According to DFT-PBE, Be3As2 (space group P-4m2, no. 115) has a formation energy from the elements of -0.08 eV/atom. According to r²SCAN+U, FeBrF2 (space group C2221, no. 20) has a mean atomic volume of 16.0 Å³/atom. According to DFT-PBE, MoRbF3 (space group I4/mmm, no. 139) has a mass density of 4.12 g/cm3, a formation energy with respect to competing phases of 521 meV per atom, a cohesive energy of 4.01 eV/atom and a DOS(EF) of 0.14 per eV per atom. At the r²SCAN+rVV10 level, LuCl3 (space group P63/mmc) shows a net magnetic moment μ of 0.00 Bohr magnetons per atom. At the the free ion's multiplets level, BeYbGe (space group P4/nmm, no. 129) shows an effective paramagnetic moment μ_eff of the isolated f-electron ion at 300 K of 0.00 μ_B. According to r²SCAN+rVV10, La3Cs3Sb4 (space group I-43d, no. 220) has a net magnetic moment μ of 0.00 Bohr magnetons per atom. When MnNaAs (P4/nmm) is measured, the density is 4.09 g/cm³ (Cu2Sb type, measured density). At the DFT-PBE level, MnNaAs (space group P4/nmm, no. 129) shows a mass density of 4.23 g/cm3, a formation energy with respect to competing phases of -103 meV per atom and a cohesive energy of 3.06 eV/atom. According to DFT-r2SCAN, Al2SiCN2 (space group P3m1, no. 156) has a formation energy from the elements of -1.16 eV/atom. According to DFT-r2SCAN, Os3ThNdSi3 (space group P4/nmm, no. 129) (no spin) has a shear modulus of elasticity of 72.1 GPa and an E-modulus of 182 GPa. According to r²SCANh, Li7N2Cl (space group Cmmm, no. 65) has a calculated energy band gap of 3.05 eV. Experiment gives K3SbTe3 (P213) a volume of 40.09 Å³/atom (diffraction). At the HSEsol level, K3SbTe3 (space group P213, no. 198) shows a mean atomic volume of 39.3 Å³/atom. According to DFT-r2SCAN, Ag3SeF (space group R3) has a formation energy from the elements of -0.53 eV/atom. At the r²SCAN+rVV10 level, La2BaO4 (space group R-3m, no. 166) shows a net magnetic moment μ of 0.00 Bohr magnetons per atom. At the DFT-r2SCAN level, BaCd(SeO4)2 (space group P321) shows a mass density of 4.61 g/cm3 and a cohesive energy of 3.97 eV/atom. At the DFT-r2SCAN level, FeZrPo (space group F-43m, no. 216) shows a formation energy from the elements of -0.08 eV/atom. According to r²SCAN+U, MnSiF6 (space group R-3) (remark: the magnetic order is undecided) has a maximum local magnetic moment of 4.30 μ_B, a μ0M of 0.00 T and a FM stabilisation energy against the most favourable competing order of 0.0 meV per magnetic atom. At the DFT-r2SCAN level, K3SbTe4 (space group I-43m, no. 217) shows a formation energy from the elements of -0.82 eV/atom. According to r²SCAN+rVV10, La2TeI2 (space group P-3m1, no. 164) has a mean atomic volume of 38.7 Å³/atom. According to DFT-r2SCAN, Na4TeO5 (space group I4, no. 79) has an electronic part of the relative permittivity at the r²SCAN level of 2.92. According to DFT-HSE06, Cu2HfP2 (space group P-3m1, no. 164) has a mass density of 7.91 g/cm3 and a formation energy with respect to competing phases of -70 meV per atom. At the DFT-r2SCAN level, Na3AgS2 (space group R-3c) shows a mass density of 2.88 g/cm3, a formation energy with respect to competing phases of 34 meV per atom and a cohesive energy of 3.00 eV/atom. According to r²SCAN+U, Cr5Mn2O12 (space group Cc, no. 9) has a FM stabilisation energy against the most favourable competing order of 17 meV per magnetic atom. According to DFT-HSE06, CaLi4S3 (space group P-43m, no. 215) has a calculated direct band gap of 2.32 eV. According to DFT-r2SCAN, Sn2Rh2La (space group P4/nmm, no. 129) has a shear modulus of elasticity of 32 GPa and an E-modulus of 88 GPa.